Computed values

RPBE predicts that body-centered cubic nickel has a volume of 11.3 Å³/atom. In the lab, Ni (Fm-3m) shows a volume of 10.94 Å³/atom (293 K, diffraction).
GGA-PBEsol predicts that Cr$_{2}$VAs$_{2}$I$_{2}$ (space group C2/m) (uniaxial strain ε = +0.8% along [001]) has a longest distance from As to its first shell of neighbours of 2.496 Å and a mean transverse strain of -0.160 %.
SevenNet-l3i5+D3(BJ) (machine-learned potential) gives Mg$_{2}$SnTiO$_{6}$ (space group Pmm2) an energy of formation of -2.28 eV/atom.
GGA-PBEsol gives SrFe$_{2}$O$_{3}$ (space group Cmmm) a volume of 12.8 Å³/atom.
PET-OMat-S+D3(BJ) (machine-learned potential) gives antimony trisulfide (space group C2/m) a volume of 23.9 Å³/atom. When Sb2S3 (Pnma) is measured, the volume is 24.37 Å³/atom (diffraction).
GGA-PBEsol gives SnGe (space group C2/m) a lattice constant a of 6.130 Å, a lattice constant b of 5.589 Å, a lattice constant c of 6.012 Å, a density of 7.029 g/cm³, a mean distance to the nearest neighbour of 2.730 Å and a β of the conventional cell of 118.6 °.
r²SCAN predicts that wurtzite zinc selenide (space group P6$_{3}$mc) ((0001) plane strained biaxially by +3%) has a theoretical smallest direct gap of 1.727 eV. As measured, unstrained ZnSe (wurtzite, P63mc) has a band gap of 2.8 eV.
MACE-MPA-0 (machine-learned potential) gives ZrIr$_{4}$Zn (space group F-43m) a volume of 16.4 Å³/atom.